formula, space group, system, functional, remark, result, lab value
orthorhombic ReMo3S8, Imm2, +2.4% uniaxial strain along [100], PBE+D3(BJ), -, volume 17.4 Å³ per atom, -
Ni2GeSi, P21, +1% biaxial strain in the (001) plane, r2SCAN, -, "near-Fermi-level density of states (DOS, window half-width ≈ 0.2 eV) 0.333 states/eV per atom; E_strain 1.095 meV per atom; average in-plane normal stress (+ tensile, − compressive) 1.428 GPa", -
SrYIr4C4, F222, -, revPBE, -, heat of formation 0.06 eV per atom, -
TaSnS4, -, "sheet, -0.75% uniaxial strain in its plane, at right angles to a shortest lattice vector", PBEsol, -, in-plane strain perpendicular to the loading direction 0.167 %, -
ScGe2InTe5, P3m1, -, LDA+SOC, doubtful, "near-Fermi-level density of states (DOS, window half-width ≈ 0.2 eV) 0.203 states/eV per atom", -
monoclinic SnGe3Si2N8, Pm, +4.5% shear strain between [001] and [010], r2SCAN, doubtful, m_h* (harmonic average over directions) 1.440 m0, -
rhombohedral Ga3InP4, R3m, +2.4% biaxial strain in the (11-20) plane, HSE06, -, calculated band-gap energy 1.59 eV, -
orthorhombic Mg3CO, Cmme, at 4 GPa, LDA, -, "near-Fermi-level density of states (DOS, window half-width ≈ 0.2 eV) 0.091 states/eV per atom", -
orthorhombic Ga3As2Sb, C222_1, -, PBEsol, -, volume 24.5 Å³ per atom, -
ThCr2Si2-type LaCo2P2, I4/mmm, -, PBEsol, -, mass density 6.882 g cm⁻³; mean nearest-neighbor separation 2.371 Å; a 3.726 Å; c 11.08 Å; mean distance d_avg of the 22 nearest atoms from the La site 3.372 Å, "a = 3.814, c = 11.041 Å (tetragonal layered ThCr2Si2-type, powder, diffraction)"
orthorhombic Cu6Ni2Pt3Co, Pmm2, +2.4% biaxial strain in the (100) plane, PBEsol, -, volume 12.6 Å³ per atom, -
trigonal Zr4S3Se5, P3m1, -, rev-vdW-DF2, -, volume 24.1 Å³ per atom, -
tetragonal TiZrHfGeO8, I-4, -0.75% uniaxial strain along [001], optB88-vdW, -, calculated minimum direct band gap 3.418 eV, -
orthorhombic Sn2CuPd, Pnnm, on the lattice of AuCuSn2, WC, -, "near-Fermi-level density of states (DOS, window half-width ≈ 0.2 eV) 0.445 states/eV per atom", -
NaCl-type SnS, -, -, r2SCAN, -, volume 24.5 Å³ per atom, volume 24.39 Å³/atom (diffraction)
tetragonal SnTiSr2O6, P4/mmm, on the lattice of Ba2TiSnO6, PBEsol, doubtful, m_h* (harmonic average over directions) 1.113 m0, -